Task: estimate the PBE+D3 result for CaMgRb2F6 in Fm-3m.
Answer: bulk modulus 56 GPa

Q: What does GGA-PBE give for Cu2InAlO4 in C2/m?
A: The bulk modulus is 139 GPa.

Task: estimate the GFN1-xTB (tight binding) result for ScTi$_3$N$_4$ in Cmmm.
Answer: bulk modulus 175 GPa

Task: estimate the GGA-PBEsol result for CsSnICl$_2$ in P4/mmm.
Answer: bulk modulus 23 GPa

Task: estimate the PET-MAD-S 1.6 (machine-learned potential) result for Cu4Zn2HfTiSe8 in C2.
Answer: bulk modulus 66 GPa

Q: What does MACE-MPA-0+D3(BJ) (machine-learned potential) give for Li$_2$NbBiO$_6$ in R-3?
A: The bulk modulus is 127 GPa.

Task: estimate the GGA-PBEsol result for cubic perovskite KBiO$_3$ in Pm-3m (remark: doubtful).
Answer: bulk modulus 105 GPa

Task: estimate the PET-MAD-S 1.6 (machine-learned potential) result for ordered Ta$_{0.25}$Nb$_{0.75}$N in Imm2.
Answer: bulk modulus 239 GPa

Task: estimate the PET-OMat-S (machine-learned potential) result for Ga2AlP2As in Imm2.
Answer: bulk modulus 72 GPa

Q: What does r²SCAN give for YGaO3 in R32?
A: The bulk modulus is 180 GPa.

Task: estimate the GGA-PBE result for B2 AlCo.
Answer: bulk modulus 180 GPa
Experiment gives it a bulk modulus of 162 GPa (CsCl type).

Task: estimate the PBE+D3 result for cubic perovskite CaRbF$_3$.
Answer: bulk modulus 53 GPa
Measurements on it find a bulk modulus of 50 GPa (295 K, high-pressure neutron powder diffraction).

Q: What does rev-vdW-DF2 give for ZrPtS$_2$Se$_2$ in Pm?
A: The bulk modulus is 37 GPa.

Q: What does PET-OMat-S (machine-learned potential) give for SnSi$_4$C$_3$Ge$_2$ in Cm?
A: The bulk modulus is 96 GPa.

Q: What does PET-MAD-S 1.6 (machine-learned potential) give for NbMoCN in P63mc?
A: The bulk modulus is 272 GPa.

Q: What does GGA-PBE give for WAlBi in I4mm?
A: The bulk modulus is 121 GPa.

Q: What does PET-OMAD-S (machine-learned potential) give for ordered Ga$_{0.5}$Al$_{0.5}$Sb$_{0.25}$P$_{0.75}$ in P3m1?
A: The bulk modulus is 69 GPa.

Q: What does MACE-MPA-0 (machine-learned potential) give for ordered ZnTe$_{0.75}$Se$_{0.25}$ in P-43m?
A: The bulk modulus is 48 GPa.

Task: estimate the r²SCAN result for galena (PbS) in Fm-3m.
Answer: bulk modulus 60 GPa
Measurements on it find a bulk modulus of 52 GPa.

Task: estimate the PET-OMAD-S (machine-learned potential) result for Sc$_2$PdCdZn$_2$ in Amm2.
Answer: bulk modulus 99 GPa

Task: estimate the SevenNet-l3i5 (machine-learned potential) result for Cd2Zn3S3Te2 in R3m.
Answer: bulk modulus 49 GPa

Q: What does PET-OMat-S (machine-learned potential) give for ScZr$_3$N in Cmcm?
A: The bulk modulus is 99 GPa.

Task: estimate the PET-OMat-S (machine-learned potential) result for ordered Hf$_{0.2}$Zr$_{0.8}$N in R-3m.
Answer: bulk modulus 239 GPa

Task: estimate the GGA-PBE result for LiSrN in P4$_2$/mmc.
Answer: bulk modulus 54 GPa

Q: What does MACE-MPA-0+D3(BJ) (machine-learned potential) give for ordered InP$_{0.4}$As$_{0.4}$Sb$_{0.2}$ in Imm2?
A: The bulk modulus is 58 GPa.

Task: estimate the GGA-PBEsol result for Hf$_2$TiC$_3$ in P-3m1.
Answer: bulk modulus 255 GPa

Q: What does SevenNet-l3i5 (machine-learned potential) give for NbSiC$_2$ in P3m1?
A: The bulk modulus is 192 GPa.

Task: estimate the PET-MAD-S 1.6 (machine-learned potential) result for ordered Al$_{1.5}$Ga$_{0.5}$P$_{0.5}$Sb$_{0.5}$Bi in Cm.
Answer: bulk modulus 53 GPa

Q: What does PET-OMat-S (machine-learned potential) give for ordered Ga$_{0.5}$Al$_{0.5}$B$_2$As$_3$ in Cm?
A: The bulk modulus is 100 GPa.

Task: estimate the PET-MAD-S 1.6 (machine-learned potential) result for ordered In$_{0.6}$Al$_{0.2}$Ga$_{0.2}$As$_{0.2}$Sb$_{0.8}$ in Cm.
Answer: bulk modulus 47 GPa

Q: What does GGA-PBE give for In$_4$PN$_3$ in P-43m?
A: The bulk modulus is 98 GPa.

Task: estimate the PET-OMAD-S (machine-learned potential) result for ordered AlAs$_{0.2}$Sb$_{0.3}$P$_{0.5}$ in Pm.
Answer: bulk modulus 68 GPa